DFT results

| formula | symmetry | case | theory | result | experiment |
|---|---|---|---|---|---|
| orthorhombic Cs$_2$Zn$_3$GeAs$_4$ | C222 | - | PET-OMat-S (machine-learned potential) | lowest optical phonon at the zone centre (negative if imaginary) 40.69 cm⁻¹ | - |
| CuCo3 | P4/mmm | - | DFT-PBEsol | lowest optical phonon at the zone centre (negative if imaginary) 146.8 cm⁻¹ | - |
| Mg2Pb | Fm-3m | +1.5% uniaxial strain along [001] | EAM (force field) | lowest optical phonon at the zone centre (negative if imaginary) 154.8 cm⁻¹ | - |
| rhombohedral InGaSe$_2$ | R3m | +3% uniaxial strain along [1-100] | rev-vdW-DF2 | lowest optical phonon at the zone centre (negative if imaginary) 43.72 cm⁻¹ | - |
| cubic LiZnF$_3$ | Pm$\bar{3}$m | - | DFT (LDA) | lowest optical phonon at the zone centre (negative if imaginary) -191.7 cm⁻¹; mean electronic relative permittivity 3.723; long-wavelength refractive index (mean over directions) 1.929; birefringence (extraordinary less ordinary index) 0.000 | - |
| 2H-copper indium oxide | P6$_3$/mmc | - | DFT-PBEsol | lowest optical phonon at the zone centre (negative if imaginary) 36.93 cm⁻¹ | - |
| YTaIBr7 | P1 | - | SevenNet-l3i5+D3(BJ) (machine-learned potential) | lowest optical phonon at the zone centre (negative if imaginary) 26.99 cm⁻¹ | - |
| hexagonal Ta$_2$VN$_3$ | P$\bar{6}$ | - | MACE-MPA-0 (machine-learned potential) | lowest optical phonon at the zone centre (negative if imaginary) 67.83 cm⁻¹ | - |
| CuAu-ordered Ga$_2$SbAs | - | +0.75% biaxial strain in the (100) plane | PET-OMAD-S+D3(BJ) (machine-learned potential) | lowest optical phonon at the zone centre (negative if imaginary) 65.65 cm⁻¹ | - |
| trigonal Ba$_2$CaSi$_6$ | P$\bar{3}$m1 | - | PET-OMat-S (machine-learned potential) | lowest optical phonon at the zone centre (negative if imaginary) 64.85 cm⁻¹ | - |
| hexagonal Au$_2$AlSn | P$\bar{6}$m2 | - | PET-OMat-S (machine-learned potential) | lowest optical phonon at the zone centre (negative if imaginary) 38.57 cm⁻¹ | - |
| hexagonal CaAl$_2$ | P6/mmm | started as P6/mmm | vdW-DF-cx | lowest optical phonon at the zone centre (negative if imaginary) 150.3 cm⁻¹ | - |
| AgAu2Bi | F-43m | - | SevenNet-0 (machine-learned potential) | lowest optical phonon at the zone centre (negative if imaginary) 45.04 cm⁻¹ | - |
| cubic BaTiO3 | Pm-3m | - | DFT (LDA) | lowest optical phonon at the zone centre (negative if imaginary) -154.5 cm⁻¹; mean electronic relative permittivity 6.801; long-wavelength refractive index (mean over directions) 2.608; birefringence (extraordinary less ordinary index) 0.000 | refractive index 2.42 (cubic, mean index); BaTiO3 (tetragonal perovskite, P4mm): electronic permittivity 5.3 (single crystal, ellipsometry); BaTiO3 (tetragonal, P4mm): size of the birefringence 0.072 (single crystal, at 546.1 nm) |
| rhombohedral lithium bismuthate | R3c | - | DFT-PBEsol | lowest optical phonon at the zone centre (negative if imaginary) 153.3 cm⁻¹ | - |
| diamond (carbon) | - | +2% biaxial strain in the (001) plane | PBE+D3(BJ) | lowest optical phonon at the zone centre (negative if imaginary) 1254 cm⁻¹ | - |